First-principles data

[GGA-PBE] B1 lutetium nitride: average volume per atom = 14 Å3/atom; vs experiment: volume = 13.53 Å³/atom (diffraction)